Calculated properties

At the GGA-PBEsol level, inverse Heusler Mn2CoGe (remark: doubtful) shows a formation energy of -0.2 eV/atom.
At the PET-OMAD-S+D3(BJ) (machine-learned potential) level, Ag2AlGaS4 [P2221] (superlattice, 2/2 stacking) shows a formation energy of -0.7 eV/atom.
According to r2SCAN meta-GGA, WV4 [I4/m] has a formation energy of 0.0 eV/atom.
According to GGA-PBEsol, Co4Ni4N [Pmm2] (2 + 2 superlattice) has a formation energy of 0.0 eV/atom.
According to PET-OMat-S (machine-learned potential), La2Pd2Ag [Cmmm] has a formation energy of -0.7 eV/atom.
At the r2SCAN meta-GGA level, silver gallium selenide [P-4m2] shows a formation energy of -0.5 eV/atom. Experiment gives AgGaSe2 (I-42d) a formation enthalpy of -239.4 kJ/mol (298 K, EMF).
At the MACE-MPA-0 (machine-learned potential) level, La2Y2PTeSe2 [P2/m] (superlattice, 2/2 stacking) shows a formation energy of -1.7 eV/atom.
At the WC level, silver indium selenide [R-3m] shows a formation energy of -0.3 eV/atom. Measurements on AgInSe2 (I-42d) find a formation enthalpy of -241.8 kJ/mol.
At the PET-OMat-S (machine-learned potential) level, Y4AgAuMg2 [P4/nmm] (2 + 2 superlattice) shows a formation energy of -0.3 eV/atom.
At the RPA@r2SCAN level, Ti3Zn [Pm-3m] shows a formation energy of -0.1 eV/atom.
According to r2SCAN meta-GGA, Hg2SnGeP4 [I-4] has a formation energy of 0.0 eV/atom.
According to LAK, K2Ga2O2TeS [Pmm2] (1 + 1 superlattice) (remark: doubtful: it includes the strain energy of another functional's geometry) has a formation energy of -1.3 eV/atom.
At the DFT-LDA level, Ru3P2 [P-3m1] shows a formation energy of -0.5 eV/atom.
At the GGA-PBEsol level, CoRuNiAl [P4/nmm] (superlattice, 1/1 stacking) shows a formation energy of -0.2 eV/atom.
At the r2SCAN meta-GGA level, CaCdGa3 [I-4m2] shows a formation energy of -0.4 eV/atom.
At the PET-OMAD-S (machine-learned potential) level, Ti2Cd [I4/mmm] shows a formation energy of -0.1 eV/atom.
At the DFT-LDA level, KAgBr2 [Pmmn] (superlattice, 2/2 stacking) shows a formation energy of -1.3 eV/atom.
At the PET-OMat-S (machine-learned potential) level, CdInBiSe [R3m] shows a formation energy of -0.3 eV/atom.
At the MACE-MPA-0 (machine-learned potential) level, SnGeSeTe [R3m] shows a formation energy of -0.3 eV/atom.
According to GGA-PBEsol, La2ZrTiSi2 [P-4m2] has a formation energy of -0.6 eV/atom.
According to r2SCAN meta-GGA, YbPdPtPb [P4/mmm] (superlattice, 2/2 stacking) (remark: doubtful: two programs disagree under PBEsol) has a formation energy of -0.7 eV/atom.
According to r2SCAN meta-GGA, VB [Pnma] has a formation energy of -0.9 eV/atom. As measured, VB (Cmcm) has a formation enthalpy of -33.1 kcal/mol (298 K).
According to r2SCAN meta-GGA, HfNbPt2Si2 [Pmn21] has a formation energy of -1.0 eV/atom.
At the rMS-RPBEl level, L12 Pt3Sn [Pm-3m] (remark: doubtful: it includes the strain energy of another functional's geometry) shows a formation energy of -0.4 eV/atom. When it is measured, the formation enthalpy is -200 kJ/mol (give or take 0.022, at 298 K, by direct calorimetry).